DFT results

Crystal  Space group  System  Functional  Result  experimental value
Lu3In  P63/mmc  (30-31) surface  r²SCAN  surface energy γ 1.13 J/m^2  -
kesterite ZnAg2GeSe4  -  -  HSE06+D3  theoretical VBM–CBM gap 1.38 eV  -
Nb3Tc  P4/mmm  (211) surface  r²SCAN  work function Φ 3.76 eV  -
Mg5La3  Cmmm  -  r²SCAN, harmonic  min ω_opt(Γ) (r2SCAN, < 0 if imaginary) 24 cm⁻¹; highest Γ-point phonon frequency without LO-TO splitting (r2SCAN) 213 cm⁻¹; lowest wavenumber of the cell-doubling phonons calculated with r2SCAN (negative if imaginary) -37 cm⁻¹; frequency of the most unstable phonon mode from r2SCAN (negative, or 0 if all modes are stable) -37 cm⁻¹; maximum phonon frequency (r2SCAN) 216 cm⁻¹  -
Rh3Ca2Ge5  Ibam  (021) face  r²SCAN  work function Φ 4.07 eV  -
AlIr3Sc2  Cmmm  (010) face  GGA-PBEsol  surface energy γ 2.12 J/m^2  -
Ni2CuO4  I41/amd  -  r²SCAN  ρ_calc 6.09 g/cc; energy above the convex hull of competing phases -16 meV atom⁻¹; cohesive energy Ec 4.51 eV atom⁻¹; DOS(EF) 0.48 per eV per atom  -
SnAg2Te2Se  Cmc21  neutral vacancy on the Ag sublattice  r²SCAN+rVV10  change in total cell magnetization due to one vacancy 0.00 Bohr magnetons  -
La8Sr2Si5CO26  P1  -  r²SCAN  theoretical VBM–CBM gap 5.07 eV  -
CsCl-type PtSc  -  -  r²SCAN+rVV10  ΔEf -1.29 eV atom⁻¹  formation enthalpy -209.6 kJ/mol
InBi3Te6  R3m  -  rev-vdW-DF2  ρ_calc 7.39 g/cc; energy above the convex hull of competing phases 7 meV atom⁻¹  -
FeBiSr2S5  Pnma  -  r²SCAN+rVV10  shear modulus 23 GPa; Young's modulus 57 GPa  -
RuSbS  P21/c  neutral Sb vacancy, Sb-rich  r²SCAN+rVV10  E_form 3.68 eV  -
NbCoBa4O8  Cmmm  -  HSE  theoretical min. direct gap 3.17 eV  -
Bi2Te2O7  C2/m  -  r²SCAN  shear modulus 21 GPa; Young's modulus 52 GPa  -
TaGe  P213  -  r²SCAN  smallest principal plasma frequency 4.37 eV; plasma frequency maximized over polarization directions 4.37 eV; unscreened plasma frequency along a 4.37 eV; ħω_p,b 4.37 eV; plasma frequency for light polarized along c 4.37 eV; √⟨v_F²⟩ 6.36 10⁵ m/s  -
AlAgTeS  I212121  -  HSE  theoretical VBM–CBM gap 1.93 eV  -
AuErBaSe3  Cmcm  -  r²SCAN+rVV10  ρ_calc 7.86 g/cc; energy above the convex hull of competing phases 23 meV atom⁻¹  -
BiAsTeSe2  R3m  -  HSE  theoretical min. direct gap 0.50 eV; bandgap calculated with spin–orbit coupling (SOC) 0.00 eV  -
Ti5Si3  I4/mcm  neutral Ti vacancy  GGA-PBEsol  change in total cell magnetization due to one vacancy 0.00 Bohr magnetons  -
Al9TiTb2  P4/mmm  (112) face  r²SCAN  work function Φ 3.95 eV  -
Hf4BN2  Cmcm  -  GGA-PBEsol  mean atomic volume 13.3 Å^3/atom  -
CoLa2  C2/m  (20-1) face, NM calculation  r²SCAN+rVV10  surface energy γ 0.64 J/m^2  -
Pt3Ge  I4/mcm  (211) face  r²SCAN  surface energy γ 1.48 J/m^2  -